{"formula": "InGa4P4Sb", "sg": "#160", "case": "+0.5% uniaxial strain along [0001]", "xc": "DFT (PBEsol)", "average transverse strain [%]": -0.083}
{"formula": "Ti2PtPdSi4", "sg": "Pm", "case": "-3.6% biaxial strain in the (100) plane", "xc": "revPBE", "density of electronic states g(E) within roughly 0.2 eV on either side of the Fermi level [states/eV per atom]": 0.491}
{"formula": "FeCo5", "sg": "#164", "xc": "SevenNet-l3i5 (machine-learned potential)", "average volume per atom [Å3/atom]": 10.6}
{"formula": "La2TiBiO6", "sg": "#123", "xc": "DFT (PBEsol)", "enthalpy of formation [eV/atom]": -2.41}
{"formula": "beta-cristobalite silicon dioxide", "sg": "#122", "case": "+1% biaxial strain in the (001) plane", "experiment": "unstrained SiO2 (amorphous, fused quartz): refractive index 1.46 (visible); unstrained SiO2 (quartz, P3121): size of the birefringence 0.009 (amethyst quartz); unstrained SiO2 (α-quartz, P3121): electronic permittivity 2.4", "xc": "DFT (PBE)", "wavenumber of the lowest-lying optical phonon at the Brillouin zone centre (negative if imaginary) [1/cm]": 110.3, "⟨ε_∞⟩": 2.181, "zero-frequency electronic refractive index (directional average)": 1.477, "linear birefringence (e-ray index minus o-ray index)": 0.000}
{"formula": "Li2TaNbO6", "sg": "#146", "case": "-0.8% biaxial strain in the (0001) plane", "xc": "DFT (LDA)", "average volume per atom [Å3/atom]": 10.1}
{"formula": "hafnium orthosilicate", "sg": "#113", "case": "at 2.5 GPa", "experiment": "HfSiO4 (amorphous) at ambient pressure: band gap 6.0 eV", "xc": "DFT (PBEsol)", "calculated bandgap [eV]": 3.02}
{"formula": "HfCrCN", "sg": "P3m1", "xc": "DFT (r2SCAN)", "density of electronic states g(E) within roughly 0.2 eV on either side of the Fermi level [states/eV per atom]": 0.391, "average electron speed at the Fermi level [10⁵ m/s]": 3.196}
{"formula": "L21 VMn2Si", "xc": "MACE-MPA-0 (machine-learned potential)", "bulk modulus B [GPa]": 231}
{"formula": "CdScS2Cl", "sg": "#10", "xc": "DFT (LDA)", "effective mass of electrons [m0]": 0.26}
{"formula": "TaMoC2", "sg": "#123", "xc": "DFT (PBE)", "density of electronic states g(E) within roughly 0.2 eV on either side of the Fermi level [states/eV per atom]": 0.454, "average electron speed at the Fermi level [10⁵ m/s]": 6.962}
{"formula": "TaNbW2S8", "sg": "#25", "xc": "PBE+D3(BJ)", "density of electronic states g(E) within roughly 0.4 eV on either side of the Fermi level [states/eV per atom]": 0.415}
{"formula": "rhombohedral Sb2Se3", "sg": "R-3m", "experiment": "Sb2Se3 (Pnma): volume 27.09 Å³/atom (diffraction)", "xc": "vdW-DF-cx", "average volume per atom [Å3/atom]": 27.6}
{"formula": "SrSnPb2", "sg": "#123", "case": "at 1.5 GPa", "xc": "DFT (PBE)", "average volume per atom [Å3/atom]": 30.0}
{"formula": "GeSn2N4", "sg": "#6", "xc": "PET-OMat-S (machine-learned potential)", "average volume per atom [Å3/atom]": 15.3}
{"formula": "MoCoIr", "sg": "#74", "xc": "DFT (PBEsol)", "mass density [g cm⁻³]": 14.31, "average nearest-neighbor distance [angstrom]": 2.514, "unit cell dimension a [angstrom]": 4.660, "b lattice parameter [angstrom]": 5.084, "c lattice constant [angstrom]": 6.798, "⟨d⟩ from the Mo site to its 16 NNs [angstrom]": 2.876}